Crystal; Space group; System; Functional; Remark; Result; measured
TaTi2Se4Te2; P3m1; +1% biaxial strain in the (0001) plane; rMS-RPBEl; doubtful: the average over energy may be far from the value at the Fermi level itself, and can even change the other way; density of states within about 0.2 eV of the Fermi level 0.699 states/eV per atom; -
C12H14Cl4N4O2Pt; P-1, no. 2; external pressure of 3 GPa; r2SCAN+D3(BJ); -; "lattice constant a 6.702 Å; lattice constant b 6.957 Å; lattice constant c 7.968 Å; density 2.720 g/cm³; mean distance to the nearest neighbour 1.259 Å; shortest distance from N to its first shell of neighbours 1.010 Å"; C12H14Cl4N4O2Pt (P-1): a = 6.889, b = 7.707, c = 8.203 Å (single crystal, 173 K, single-crystal X-ray diffraction, on the paper's own axes)
Co2Si; P-62m; -; GGA-PBEsol; -; "reflectance at 589 nm 53.57 %; refractive index at 589 nm 2.529; extinction coefficient at 589 nm 3.055; refractive index at 193 nm 2.218; extinction coefficient at 193 nm 2.166"; -
RhCo3Al4; P4/mmm; +1.5% uniaxial strain along [001]; r²SCAN; -; volume 11.8 Å³ per atom; -
Pt2SeO; P4/mmm, no. 123; -; MACE-MPA-0 (machine-learned potential); -; "shear modulus (Hill average) 14.41 GPa; Young's modulus (Hill average) 41.87 GPa; elastic constant C11 160.2 GPa; elastic constant C12 155.3 GPa; elastic constant C13 111.6 GPa; elastic constant C33 264.9 GPa"; -
PtCePO; P4/nmm, no. 129; -; SevenNet-0 (machine-learned potential); without LO-TO splitting; highest zone-center phonon 396 cm⁻¹; -
carbon disulphide; Cmce, no. 64; -; HSE06+D3; without LO-TO splitting; highest zone-center phonon 1596 cm⁻¹; highest zone-centre phonon = 1530 cm⁻¹ (ATR infrared)
W2GaC (tungsten gallium carbide); R-3m, no. 166; -; r²SCAN; -; volume 13.1 Å³ per atom; -